Computed values

orthorhombic Ag2MnSnS4 (Pmn2_1) was studied in HSE06, where its V/N equals 24.0 Å3/atom.
cubic Hg3ZnS4 (P-43m) was studied in r2SCAN, where its V/N equals 24.2 Å3/atom.
Experimentally, MnRuAs (P-62m) has a volume of 14.76 Å³/atom (diffraction). Within r2SCAN, hexagonal MnRuAs (P-62m) is found to have a V/N of 14.8 Å3/atom.
Within r2SCAN, tetragonal Cs3Te22 (I4/m) is found to have a V/N of 39.2 Å3/atom.
(BrOF2)(AsF6) (Pna21) was studied in r2SCAN+rVV10, where its V/N equals 13.9 Å3/atom.
Experiment gives Sr2BN2F (Pnma) a volume of 16.40 Å³/atom (diffraction). orthorhombic Sr2BN2F (Pnma) was studied in r2SCAN+rVV10, where its V/N equals 16.2 Å3/atom.
Within r2SCAN, Sc4TiN5 (I4/mmm) is found to have a V/N of 10.9 Å3/atom.
Within r2SCAN, hexagonal GdZnGa (P6_3/mmc) is found to have a V/N of 20.4 Å3/atom.